Calculated properties

Cl4CuRb2 in Cmce was studied in PBE+D3, where its a-axis length equals 15.640 angstrom, its cell length b equals 7.091 angstrom and its c equals 7.091 angstrom. When it is measured, a = 15.534, b = 7.197, c = 7.187 Å (diffraction, on the paper's own axes).
chalcopyrite AlCuS2 was studied in r²SCAN, Reuss's bound at 300 K, where its bulk modulus K equals 85 GPa. In the lab, AlCuS2 (I-42d) shows a bulk modulus of 94 GPa (chalcopyrite).
BaCuSF in P4/nmm (on the r2SCAN structure) was studied in r²SCANh, where its computed band gap equals 2.58 eV. As measured, it has a band gap of 3.2 eV (P4/nmm, 298 K, bulk, undoped).
Within RPBE, Ba in Im-3m is found to have a bulk modulus K of 8 GPa. As measured, it has a bulk modulus of 9.76 GPa (bcc, 293 K).
Within PBEsol, defect chalcopyrite Ga2HgSe4 is found to have a V/N of 25.3 Å³/atom.
huntite-type B4Fe3GdO12 was studied in HSEsol, where its computed minimum direct energy gap equals 3.78 eV.
Sr2CdGe2OS6 in P-421m was studied in LAK, where its V/N equals 24.9 Å³/atom.
Within HSE06, B6Eu in Pm-3m is found to have a bulk modulus K of 155 GPa. In experiments on it, the bulk modulus is 167 GPa (single crystal, 200 K, ultrasonic).
Within r²SCAN0, Br2Co in P-3m1 (remark: in its own antiferromagnetic order) is found to have a magnetization M of 0.00 μ_B/atom.
RhSb3 in Im-3 was studied in HSE06+D3, where its enthalpy of formation equals -0.57 eV atom⁻¹. Experiment gives it a formation enthalpy of -140 kJ/mol (give or take 0.022, by direct synthesis calorimetry).
half-Heusler CoSbZr in F-43m was studied in HSEsol, where its computed band gap equals 1.64 eV.
Within B3LYP, D8₈ Mn5Si3 is found to have a magnetization M of 1.93 μ_B/atom.
I6TeTl2 in P2_1/c was studied in HSEsol, where its V/N equals 39.7 Å³/atom. Measurements on it find a volume of 40.12 Å³/atom (diffraction).
Within r2SCAN, FeSi-type MnSi is found to have a magnetization M of 1.01 μ_B/atom. Experiment gives it a saturation moment per atom of 0.2 μB (cubic B20, single crystal, SQUID magnetometry).
Within revPBE, YAB (YAl3(BO3)4) in R32 is found to have a vL of 8.94 km/s, a shear wave velocity of 4.79 km/s and a Debye temperature (ΘD) of 745 K. Experimentally, it has a Debye temperature of 820 K (calorimetric, approximate, from specific heat at 1.5-25 K).
NbRh3 in Pm-3m was studied in BEEF-vdW, with its ensemble's spread, where its enthalpy of formation equals -0.52 eV atom⁻¹.